DFT results

When monoclinic PtPd₂Ni₃Si₃ (Pm) is calculated with MACE-MPA-0 (machine-learned potential), the enthalpy of formation is -0.6 eV/atom.
We ran GFN1-xTB (tight binding) on rhombohedral PbSi₃CGe₃ (R3m) (external pressure of 6 GPa) and found that its mean density of states in a window of roughly ±0.2 eV centred on E_F is 0.230 states/eV per atom.
We ran r²SCAN on tetragonal SrAuSi₃ (I4mm) ((001) in-plane biaxial strain of +1.5%) and found that its mean density of states in a window of roughly ±0.2 eV centred on E_F is 0.258 states/eV per atom and its direction-averaged in-plane stress σ_ip (positive for tension) is 2.116 GPa.
When cubic Rb₄GeS₄ (P4̄3m) ((001) in-plane biaxial strain of -4.5%) is calculated with SevenNet-0 (machine-learned potential), the total energy per atom referenced to zero strain is 11.99 meV/atom and the direction-averaged in-plane stress σ_ip (positive for tension) is -1.440 GPa.
When rhombohedral Sb₂Te₃ (R3̄m) is calculated with optB88-vdW (remark: without LO-TO splitting), the maximum zone-center phonon frequency (no LO-TO splitting) is 161 cm^-1. As measured, Sb2Te3 (R-3m) has a highest zone-centre phonon of 165 cm⁻¹ (rhombohedral, Raman spectroscopy).
When alpha-quartz SiO₂ (P3₂21) ((0001) in-plane biaxial strain of +2%) is calculated with PET-OMat-S+D3(BJ) (machine-learned potential), the volume per atom is 13 Å³/atom. In the lab, unstrained SiO2 (P3121) shows a volume of 12.58 Å³/atom (diffraction).
When α-quartz GeO₂ is calculated with GLLB-SC, the electron effective mass m* is 0.46 mₑ.
When a sheet of WSe2 (+1% biaxial strain in its plane) is calculated with r²SCAN, the total energy per atom referenced to zero strain is 2.945 meV/atom and the average in-plane stress (tensile positive) is 1.510 N/m.